DFT results

- ordered PbS0.5Se0.5 (P4/mmm, no. 123), [001] axis strained uniaxially by +1%: MACE-MPA-0 (machine-learned potential) (remark: without LO-TO splitting) ω_max(Γ) 85 1/cm
- AuCu2 (P-3m1): PET-OMAD-S (machine-learned potential) (remark: without LO-TO splitting) ω_max(Γ) 236 1/cm
- Nb3W2 (Fmmm, no. 69): PET-MAD-S 1.6 (machine-learned potential) (remark: without LO-TO splitting) ω_max(Γ) 179 1/cm
- epsilon-Ti2N (P42/mnm), +1.5% uniaxial strain along [100]: DFT (PBE) (remark: without LO-TO splitting) ω_max(Γ) 626 1/cm
- TaTi (Cmmm, no. 65): DFT (PBE) (remark: without LO-TO splitting) ω_max(Γ) 172 1/cm
- Au2GeP2 (Cmcm, no. 63), lattice parameters set to Au2PbP2 values: DFT (PBE) (remark: without LO-TO splitting) ω_max(Γ) 498 1/cm
- VNb3B4 (Pm, no. 6): PET-OMat-S (machine-learned potential) (remark: without LO-TO splitting) ω_max(Γ) 654 1/cm
- ScSbO4 (I-4, no. 82): SevenNet-l3i5 (machine-learned potential) (remark: without LO-TO splitting) ω_max(Γ) 855 1/cm
- MoSeTe (P-3m1, no. 164): optB88-vdW (remark: without LO-TO splitting) ω_max(Γ) 306 1/cm
- La2PN (P4/mmm): optB88-vdW (remark: without LO-TO splitting) ω_max(Γ) 265 1/cm
- CaCu5-type Cu5Sr (P6/mmm, no. 191): PET-OMAD-S (machine-learned potential) (remark: without LO-TO splitting) ω_max(Γ) 244 1/cm
- Li4OS (P-43m): r2SCAN meta-GGA (remark: doubtful; without LO-TO splitting) ω_max(Γ) 706 1/cm
- CaCdO2 (P4/mmm), +3.6% biaxial strain in the (001) plane: DFT (PBE) (remark: without LO-TO splitting) ω_max(Γ) 410 1/cm
- Ti2SrPbO6 (P4/mmm, no. 123), lattice parameters set to BaSrTi2O6 values: DFT (PBE) (remark: without LO-TO splitting) ω_max(Γ) 663 1/cm
- Pd6ZrCaB (P4mm, no. 99): PET-OMat-S (machine-learned potential) (remark: without LO-TO splitting) ω_max(Γ) 523 1/cm
- MoNbSe3S (P3m1, no. 156): GFN1-xTB (tight binding) (remark: without LO-TO splitting) ω_max(Γ) 350 1/cm
- In3NPAs (P3m1): PET-OMat-S (machine-learned potential) (remark: without LO-TO splitting) ω_max(Γ) 460 1/cm
- HgZn2Pb (F-43m): PET-OMat-S (machine-learned potential) (remark: without LO-TO splitting) ω_max(Γ) 70 1/cm
- antiperovskite Ca3SnO (Pm-3m), +2.25% uniaxial strain along [001]: RPBE+D3 (remark: without LO-TO splitting) ω_max(Γ) 280 1/cm
- Pd2BaCSe (P4mm, no. 99): PET-MAD-S 1.6 (machine-learned potential) (remark: without LO-TO splitting) ω_max(Γ) 370 1/cm
- Hg5SeTe4 (I-4): Stillinger-Weber (force field) (remark: without LO-TO splitting) ω_max(Γ) 200 1/cm
- SnGe3 (P3m1): PET-MAD-S 1.6 (machine-learned potential) (remark: without LO-TO splitting) ω_max(Γ) 273 1/cm
- PbSiS4 (I-4, no. 82): DFT (PBEsol) (remark: without LO-TO splitting) ω_max(Γ) 527 1/cm
- InP, +1.2% shear, axes [110] and [001]: PET-MAD-S 1.6 (machine-learned potential) (remark: without LO-TO splitting) ω_max(Γ) 294 1/cm [observed: unstrained InP (zinc blende (B3), F-43m): highest zone-centre phonon 306.9 cm⁻¹ (confocal micro-Raman)]
- HfZrN2 (P4/mmm), -1% uniaxial strain along [100]: SevenNet-0 (machine-learned potential) (remark: without LO-TO splitting) ω_max(Γ) 378 1/cm
- beta-InSe (P63/mmc), +1% biaxial strain in the (0001) plane: MACE-MPA-0+D3(BJ) (machine-learned potential) (remark: without LO-TO splitting) ω_max(Γ) 217 1/cm [observed: unstrained InSe (P63/mmc): highest zone-centre phonon 227 cm⁻¹ (micro-Raman at room temperature)]
- ordered Si0.5Ge0.5 (R-3m, no. 166), [11-20] axis strained uniaxially by -2%: GFN1-xTB (tight binding) (remark: without LO-TO splitting) ω_max(Γ) 389 1/cm [observed: Si0.5Ge0.5 (diamond-type random alloy, Fd-3m): highest zone-centre phonon 490 cm⁻¹ (film, 300 K, Raman scattering)]
- AlRhCo (P3m1, no. 156): SevenNet-0 (machine-learned potential) (remark: without LO-TO splitting) ω_max(Γ) 355 1/cm
- AlAg2Li (P4/mmm, no. 123), +0.5% (001) biaxial strain: BLYP (remark: without LO-TO splitting) ω_max(Γ) 325 1/cm
- HfZr3O8 (C222): MACE-MPA-0 (machine-learned potential) (remark: without LO-TO splitting) ω_max(Γ) 688 1/cm
- NbAlCr2Te6 (R3, no. 146): PET-OMat-S (machine-learned potential) (remark: without LO-TO splitting) ω_max(Γ) 251 1/cm
- MgLi3 (Fm-3m, no. 225): DFT-LDA (remark: without LO-TO splitting) ω_max(Γ) 349 1/cm